{"formula": "As₂Ga₆In₆PSb₉", "sg": "#1", "xc": "r²SCAN+D3(BJ)", "volume [Å3/atom]": 29.5}
{"formula": "O₄SiTi", "sg": "#3", "xc": "SevenNet-0+D3(BJ) (machine-learned potential)", "volume [Å3/atom]": 15.8}
{"formula": "O₆Pb₂TaY", "sg": "#38", "xc": "DFT-PBE", "volume [Å3/atom]": 16.2}
{"formula": "WC-type NNb", "xc": "DFT-PBEsol", "volume [Å3/atom]": 10.6, "observed": "volume 10.44 Å³/atom (diffraction)"}
{"formula": "NiPt₅Si₈V₂", "sg": "#6", "xc": "DFT-PBEsol", "volume [Å3/atom]": 14.2}
{"formula": "Cu3Au-type Pt₃V", "xc": "CHGNet 0.3.0 (machine-learned potential)", "volume [Å3/atom]": 15.0, "observed": "volume 14.59 Å³/atom (diffraction)"}
{"formula": "L10 PdPt", "xc": "PET-OMat-S (machine-learned potential)", "volume [Å3/atom]": 15.4}
{"formula": "KLaO₆TiZr", "sg": "#82", "xc": "MS2", "volume [Å3/atom]": 12.8}
{"formula": "tetragonal CaO₃Ti", "sg": "#140", "xc": "DFT-PBE", "volume [Å3/atom]": 11.5, "observed": "volume 11.76 Å³/atom (298 K, diffraction)"}
{"formula": "PdTe₂", "sg": "#205", "xc": "PET-OMat-S (machine-learned potential)", "volume [Å3/atom]": 24.9, "observed": "PdTe2 (P-3m1): volume 23.90 Å³/atom (113 K, diffraction)"}
{"formula": "Li", "sg": "#225", "xc": "PET-OMat-S (machine-learned potential)", "volume [Å3/atom]": 20.1, "observed": "volume 21.35 Å³/atom (diffraction)"}
{"formula": "CoPtSi₂", "sg": "#26", "xc": "DFT-PBEsol", "volume [Å3/atom]": 13.1}
{"formula": "Ge₂N₈Si₃Sn", "sg": "#6", "xc": "DFT-r2SCAN", "volume [Å3/atom]": 11.9}
{"formula": "AlAsInP", "sg": "#156", "xc": "MACE-MPA-0 (machine-learned potential)", "volume [Å3/atom]": 24.8}
{"formula": "AsInPd₂", "sg": "#31", "xc": "DFT (LDA)", "volume [Å3/atom]": 17.0}
{"formula": "NiAs-type SnCu", "sg": "P63/mmc", "xc": "DFT-PBEsol", "volume [Å3/atom]": 18.3, "observed": "volume 19.33 Å³/atom (diffraction)"}
{"formula": "Heusler AlMn₂V", "sg": "#225", "xc": "MACE-MPA-0 (machine-learned potential)", "volume [Å3/atom]": 12.2}
{"formula": "PdPtSi₂Ti₂", "sg": "#31", "xc": "MACE-MPA-0 (machine-learned potential)", "volume [Å3/atom]": 14.9}
{"formula": "Al₄Co₂NiPt", "sg": "#123", "xc": "PET-OMat-S (machine-learned potential)", "volume [Å3/atom]": 12.5}
{"formula": "cristobalite-like GeSe₂", "sg": "#122", "xc": "PET-OMat-S (machine-learned potential)", "volume [Å3/atom]": 30.0}
{"formula": "wurtzite ZnO", "sg": "P63mc", "xc": "SevenNet-l3i5 (machine-learned potential)", "volume [Å3/atom]": 12.4, "observed": "volume 11.90 Å³/atom (293 K, diffraction)"}
{"formula": "ordered Mg₀.₆Zn₀.₄O", "sg": "#71", "xc": "DFT (LDA)", "volume [Å3/atom]": 9.3}
{"formula": "S₂Se₂SnZr", "sg": "#10", "xc": "PET-OMat-S+D3(BJ) (machine-learned potential)", "volume [Å3/atom]": 23.8}
{"formula": "ReW₂", "sg": "#69", "xc": "EAM (force field)", "volume [Å3/atom]": 14.9}
{"formula": "VCoCuAl", "sg": "P4mm", "xc": "SevenNet-l3i5 (machine-learned potential)", "remark": "doubtful: it relaxed to a cell whose proportions differ from the given one's by over 8%", "volume [Å3/atom]": 12.7}
{"formula": "GaO₃Y", "sg": "#167", "xc": "DFT-PBE", "volume [Å3/atom]": 11.4}
{"formula": "NiPtSi₂", "sg": "#99", "xc": "PET-OMat-S (machine-learned potential)", "volume [Å3/atom]": 13.3}
{"formula": "Al₂GaInN₄", "sg": "#8", "xc": "PET-MAD-S 1.6+D3(BJ) (machine-learned potential)", "volume [Å3/atom]": 11.7}
{"formula": "LiNPb", "sg": "#131", "xc": "DFT-PBE", "volume [Å3/atom]": 17.3}
{"formula": "wurtzite InAs", "sg": "P63mc", "xc": "MACE-MPA-0 (machine-learned potential)", "volume [Å3/atom]": 29.7, "observed": "InAs (F-43m): volume 27.79 Å³/atom (diffraction)"}
{"formula": "Ni₃Sn₄", "sg": "#12", "xc": "DFT-r2SCAN", "volume [Å3/atom]": 17.8, "observed": "volume 17.86 Å³/atom (diffraction)"}
{"formula": "ordered In₀.₂₅Ga₀.₇₅Sb", "sg": "#215", "xc": "PET-OMat-S+D3(BJ) (machine-learned potential)", "volume [Å3/atom]": 30.3}